Compound; Space group; System; Theory; Lattice constant a [Å]; Lattice constant b [Å]; Lattice constant c [Å]; Density [g/cm³]; Mean distance to the nearest neighbour [Å]; Shortest distance from La to its first shell of neighbours [Å]; expt.
La₃NbO₇; Cmcm, no. 63; +2% biaxial strain in the (001) plane; GGA-PBE; 11.43; 7.786; 7.732; 6.003; 2.185; 2.382; La3NbO7 (Cmcm): a = 11.176, b = 7.639, c = 7.761 Å (polycrystal, X-ray diffraction, on the paper's own axes)